DFT results

- TiMn2Al (Fm-3m), (110) surface, 6.2 Å film: DFT (r2SCAN) (remark: doubtful) total magnetic moment per atom 1.27 μB/atom
- In₂Te (No. 164): hybrid DFT (HSE06) calculated electronic band gap 0.00 eV
- ZrHfAs₂S₂ (No. 5), neutral Zr-on-Hf antisite, relative to the pure elements, supercell of 30 atoms: DFT (r2SCAN) formation enthalpy -0.23 eV
- Y2Cu3Si (Fmmm), neutral Y vacancy (next to 8 Cu and 4 Si), 36-atom cell, from the pure elements: DFT (r2SCAN) formation enthalpy 3.89 eV
- Sc₄GeO₈ (100) surface (No. 12), film thickness 10.1 Å: HISS (remark: doubtful: it includes the strain energy of another functional's geometry) surface energy σ 1.29 J/m²
- Ni6In2N (P4/mmm), neutral N interstitial, 36-atom cell: DFT (PBEsol) electronic DOS in a window of about ±0.4 eV centered on the Fermi energy 0.738 states/eV per atom
- Ag₂CuFr₃Sb₂ (No. 12): DFT (r2SCAN) average volume per atom 38.6 Å³/atom
- Ag2GeS3 (Cmc21), B substituting for Ge, 1 in 6: DFT (PBEsol) calculated maximum bandgap in the neighbourhood of the Fermi energy 0.466 eV, calculated HOMO-LUMO gap 0.000 eV [lab value: undoped Ag2GeS3 (Cmc21): band gap = 2.04 eV (powder, UV-vis diffuse reflectance)]
- Hf₂TiCr₂N₅ (No. 166), neutral vacant Ti site, 40-atom supercell: hybrid DFT (HSE06) maximum site-projected spin moment 2.582 μ_B
- CdSiPAs (No. 9): hybrid DFT (HSE06) calculated maximum bandgap in the neighbourhood of the Fermi energy 1.834 eV, calculated HOMO-LUMO gap 1.834 eV
- Ga₂NiSc₆ (No. 189), neutral Ni-on-Sc antisite (13-fold site), 27-atom supercell: hybrid DFT (HSE06) (remark: doubtful) total spin moment m_s of the cell 6.957 μ_B
- PdK₂S₂ (100) surface (No. 71), film thickness 5.4 Å: r2SCAN+D3(BJ) (remark: doubtful) work function φ 2.71 eV
- SnNb₁₄Ta (No. 123), neutral vacant Nb site (site 1 of 5), 32-atom supercell: hybrid DFT (HSE06) electronic DOS in a window of about ±0.4 eV centered on the Fermi energy 0.903 states/eV per atom
- Co₃Rh₂ (10-11) surface (No. 166), film thickness 8.9 Å: MS-PBEl electronic DOS in a window of about ±0.2 eV centered on the Fermi energy 1.030 states/eV per atom, spin polarization P close to the Fermi level -35.31 %, maximum site-projected spin moment 2.115 μ_B
- AgCu3 (R-3m), (11-20) surface, 5.3 Å film: AM05 electronic DOS in a window of about ±0.2 eV centered on the Fermi energy 0.357 states/eV per atom
- Heusler AlRh₂Mn (110) surface, film thickness 4.2 Å: DFT (LDA) total magnetic moment per atom 1.09 μB/atom
- AlZrHf₂N (No. 36): MS-PBEl E_form -0.95 eV/atom
- MgBaSiS₄ (No. 11), neutral vacant Mg site, relative to the pure elements, supercell of 28 atoms: DFT (PBEsol) formation enthalpy 3.52 eV
- Co₂ZrBSi (No. 107), Al incorporated on the B sublattice, substitution level 1/5: GAM electronic DOS in a window of about ±0.4 eV centered on the Fermi energy 0.602 states/eV per atom
- PtCu3 (Pm-3m), Al substituting for Cu, 1 in 24: mTASK electronic DOS in a window of about ±0.4 eV centered on the Fermi energy 0.291 states/eV per atom
- Sc₂Se₃ (No. 164), two-dimensional crystal, 3-layer-thick film: HSE06+D3 energy of cleavage 0.22 J/m²
- Cu₂GeS₂Se (010) surface (No. 44), film thickness 16.8 Å: HISS E_vac − E_CBM 4.40 eV
- GdSi, slab model of the (010) surface, approx. thickness 8 Å, La instead of the outermost Gd: hybrid DFT (HSE06) electronic DOS in a window of about ±0.2 eV centered on the Fermi energy 0.399 states/eV per atom, spin polarization P close to the Fermi level 0.26 %, maximum site-projected spin moment 7.334 μ_B
- InSc₆N₇ (No. 139), C incorporated on the N sublattice (site 3 of 4), 7.14% C substitution: DFT (PBEsol) calculated HOMO-LUMO gap 0.000 eV